Computed values

EuZn (P4/mmm) by HSE06 hybrid DFT -> net magnetic moment 0.00 μB per atom
yttrium monoaluminate (P3m1) by GAM -> mean electron effective mass 0.43 electron masses
ordered InAs0.25P0.75 (Pm-3m), +2% axial strain along [110] at fixed cross-section by LDA (VWN) -> density of states within about 0.2 eV of the Fermi level 0.597 states/eV per atom
barium zinc oxide (Cmcm), under biaxial strain of -1% in the (010) plane by DD-r2SCANH -> calculated band gap 4.97 eV
NiPd5In2Sn4 (Immm) by r2SCAN meta-GGA -> density of states within about 0.4 eV of the Fermi level 0.339 states/eV per atom, highest zone-centre vibration of the computed cell 233.9 cm⁻¹, energy of mixing from Ni3InSn2 and Pd3InSn2 in the P6/mmm structure 11.87 meV/atom
tin ditelluride (Pnnm) by r2SCAN+SOC -> volume 36.1 Å³ per atom
scheelite calcium tungsten oxide by HSE06 hybrid DFT -> calculated band gap 5.70 eV
kesterite-type CZGS by MS0 -> calculated smallest direct gap 1.027 eV [measured: band gap 1.85 eV (kesterite, direct)]
elemental phosphorus (P2/m), +1% axial strain along [010] at fixed cross-section by r2SCAN+D3(BJ) -> calculated smallest direct gap 0.401 eV [measured: unstrained P (Cmce): band gap 0.32 eV (absorption edge from polarised infrared reflection)]
lutetium orthoniobate (Cmc21) by HSE06+BSE (remark: doubtful) -> binding energy of the lowest direct exciton 0.435 eV, energy of the lowest bright exciton 4.306 eV, refractive index at 589 nm with excitons 2.273
SrAg2S2 (P-3m1) by r2SCAN meta-GGA -> calculated band gap 1.26 eV
hexagonal trilithium phosphide (P63/mmc), pressurized to 6 GPa by WC -> calculated band gap 0.44 eV